Computed values

Task: estimate the DFT (LDA) result for HgIn4Pd (P4/mmm).
Answer: mean atomic volume 23 Å³/atom

Task: estimate the DFT (r2SCAN) result for CdHgSe2 (R-3m).
Answer: mean atomic volume 23 Å³/atom

Q: What does GAM give for FHMg (P4/nmm)?
A: The mean atomic volume is 10 Å³/atom.

When KOsF6 (R-3) is measured, the volume is 15.14 Å³/atom (diffraction).
Task: estimate the DFT (LDA) result for potassium hexafluoroosmate(V) (R-3).
Answer: mean atomic volume 13 Å³/atom

Q: What does DFT (r2SCAN) give for Hg3Mg2S2Te3 (R3m)?
A: The mean atomic volume is 31 Å³/atom.

Task: estimate the DFT (r2SCAN) result for BiCa2O9ScSn2 (Cmmm).
Answer: mean atomic volume 13 Å³/atom

Task: estimate the EAM (force field) result for Ag2Al5Cu (Cmmm) (-1.5% equibiaxial strain in (010)).
Answer: mean atomic volume 16 Å³/atom

Task: estimate the SevenNet-l3i5 (machine-learned potential) result for BaMoO6W (P-31m).
Answer: mean atomic volume 16 Å³/atom

Task: estimate the DFT (PBEsol) result for Ni7Pt (Cmmm) (+1.6% equibiaxial strain in (001)).
Answer: mean atomic volume 11 Å³/atom

As measured, SrAu5 (P6/mmm) has a volume of 21.10 Å³/atom (diffraction).
Task: estimate the DFT (r2SCAN) result for SrAu5 (P6/mmm).
Answer: mean atomic volume 21 Å³/atom

Task: estimate the rMS-RPBEl result for LuScSi (I4/mmm) (-2% biaxial strain in the (001) plane).
Answer: mean atomic volume 21 Å³/atom

Experiment gives PbZrO3 (Pbam) a volume of 14.27 Å³/atom (100 K, diffraction).
Task: estimate the hybrid DFT (HSE06) result for lead zirconium oxide (R-3c).
Answer: mean atomic volume 14 Å³/atom